Simulation summary

MoGeSi (P4/nmm)
functional: r2SCAN
crystal density: 7.26 g/cm³
cohesive energy of the solid: 5.04 eV atom⁻¹
electronic DOS g(E_F): 0.117 per eV per atom

MnGe7V8O32 (Fmm2)
functional: r2SCAN+U
shear modulus G: 140 GPa
Young modulus: 356 GPa

Cu3Sc2AlO6 (P6322)
functional: r2SCAN
shear modulus G: 59 GPa
Young modulus: 158 GPa

HfSn2O6 (Pmma)
functional: r2SCAN
calculated energy gap: 2.11 eV

W5Mo4Re3Si24 (C2/m), interstitial H
functional: r2SCAN
E_b of one added H atom: -1.89 eV
effective volume of one added hydrogen atom: 3.6 Å³
ΔM_tot of the cell on adding one H atom: 0.00 μ_B

monoclinic lithium metazirconate
functional: G0W0 with spin-orbit coupling
calculated energy gap: 6.31 eV
experiment: smallest direct gap = 5.5 eV (powder, UV-vis diffuse reflectance)

La3RuIr2In3 (P-62m)
functional: r2SCAN
ΔE_f: -0.66 eV atom⁻¹

Be4TiN4 (P2/c), without spin polarization
functional: r2SCAN
ΔE_f: -1.20 eV atom⁻¹